Task: estimate the DFT (PBE) result for AlSc3O6 [R3] (+3% uniaxial strain along [0001]).
Answer: a 5.198 Å, c lattice constant 14.39 Å, density ρ 3.815 g/cm3, mean NN distance 2.000 Å, shortest Sc–X distance (X in the first shell) 2.043 Å and maximum first-shell bond length around scandium 2.251 Å

Q: What does PET-OMAD-S (machine-learned potential) give for Hf5Zr2N7 [C2/m]?
A: The atomic volume is 11.5 Å^3/atom.

Task: estimate the DFT (PBE) result for ScGa2BAs4 [Pm].
Answer: atomic volume 22.3 Å^3/atom

Task: estimate the DFT (PBEsol) result for PbSn4S5 [I4/mmm] (+0.75% biaxial strain in the (001) plane).
Answer: E_strained − E_unstrained 1.274 meV atom⁻¹ and average in-plane stress (tensile positive) 1.173 GPa

Q: What does DFT (PBE) give for YAlO3 [R-3c] (-3.6% uniaxial strain along [0001])?
A: The calculated minimum vertical band gap is 4.776 eV.

Q: What does optB88-vdW give for MoSTe [R3m]?
A: The calculated minimum vertical band gap is 1.297 eV.

Task: estimate the HSE06@PBE result for BaSrHf2O6 [Amm2].
Answer: calculated band gap 5.51 eV

Task: estimate the DFT (PBE) result for Ge3S2Te [P-3m1].
Answer: atomic volume 22.3 Å^3/atom

Q: What does HSE06@PBE give for KInPI [R3m]?
A: The calculated band gap is 1.82 eV.

Task: estimate the hybrid DFT (HSE06) result for CsTlTiH6 [P3m1].
Answer: calculated band gap 2.42 eV

Q: What does MACE-MPA-0 (machine-learned potential) give for Pb2TiAsO6 [Fm-3m] (at 4 GPa)?
A: The atomic volume is 12.5 Å^3/atom.

Q: What does vdW-DF-cx give for Mo2Ta2TiSe10 [P3m1]?
A: The heat of formation is -0.72 eV per atom.

Q: What does DFT (r2SCAN) give for LaYO3 [P3m1] (+1% uniaxial strain along [11-20])?
A: The calculated minimum vertical band gap is 4.941 eV.

Q: What does HSE06@PBE give for Cs2PdI6 [I4/mmm]?
A: The calculated band gap is 0.84 eV.

Q: What does PET-OMAD-S (machine-learned potential) give for SrSnNbTiO6 [F-43m] (-1.5% biaxial strain in the (001) plane)?
A: The atomic volume is 12.2 Å^3/atom.

Task: estimate the DFT (PBEsol) result for delta-WN [P-6m2] (+3.6% uniaxial strain along [1-100], other dimensions held) (remark: without LO-TO splitting).
Answer: maximum zone-center phonon frequency (no LO-TO splitting) 461 1/cm

Task: estimate the DFT (PBEsol) result for NaMoO2 [R-3m] (-1.2% biaxial strain in the (0001) plane).
Answer: strain along the (0001) plane normal 0.690 %

Task: estimate the DFT (PBE) result for YInN2 [P4/mmm] (remark: doubtful).
Answer: electronic density of states near the Fermi level (within about 0.2 eV) 0.034 states/eV per atom

Task: estimate the DFT (PBEsol) result for Al4As3Sb [Cm].
Answer: calculated band gap 0.91 eV

Task: estimate the DFT (PBE) result for ScBN2 [Cm].
Answer: heat of formation -0.69 eV per atom

Task: estimate the DFT (r2SCAN) result for NiAs-type TiAs.
Answer: atomic volume 17.6 Å^3/atom

Task: estimate the PBE+D3(BJ) result for AuSbPF [P3m1].
Answer: atomic volume 22.0 Å^3/atom

Q: What does DFT (PBE) give for PbSi2CGe2 [Cm] (remark: doubtful)?
A: The electronic density of states near the Fermi level (within about 0.2 eV) is 0.342 states/eV per atom.

Q: What does DFT (PBEsol) give for W3Ni2Al4 [C222]?
A: The calculated band gap is 0.00 eV.

Task: estimate the DFT (PBEsol) result for SnC [P63mc] (+1.5% shear strain between [1-100] and [11-20]).
Answer: calculated band gap 0.77 eV

Q: What does r2SCAN+rVV10 give for ScAsSe2Te [R3m] (on the lattice of ScSbSe2Te) (remark: without LO-TO splitting)?
A: The maximum zone-center phonon frequency (no LO-TO splitting) is 250 1/cm.

Q: What does PET-MAD-S 1.6+D3(BJ) (machine-learned potential) give for Al2B4N5As [Amm2]?
A: The atomic volume is 13.1 Å^3/atom.

Q: What does PBE+U give for GdAu3In3 [Pmmn]?
A: The magnetic moment per atom is 0.00 μ_B/atom.

Task: estimate the DFT-LDA result for ZnZr2 [I4/mmm].
Answer: atomic volume 19.1 Å^3/atom

Q: What does LAK give for CdPbTe2 [R3m]?
A: The heat of formation is -0.46 eV per atom.

Task: estimate the MACE-MPA-0 (machine-learned potential) result for sinoite (Si2N2O) (-1% biaxial strain in the (001) plane).
Answer: atomic volume 12.0 Å^3/atom
In the lab, unstrained Si2N2O (Cmc21) shows a volume of 11.82 Å³/atom (diffraction).

Q: What does PBEsol+SOC give for a sheet of BiTeI (+2% biaxial strain in its plane)?
A: The calculated minimum vertical band gap is 0.965 eV.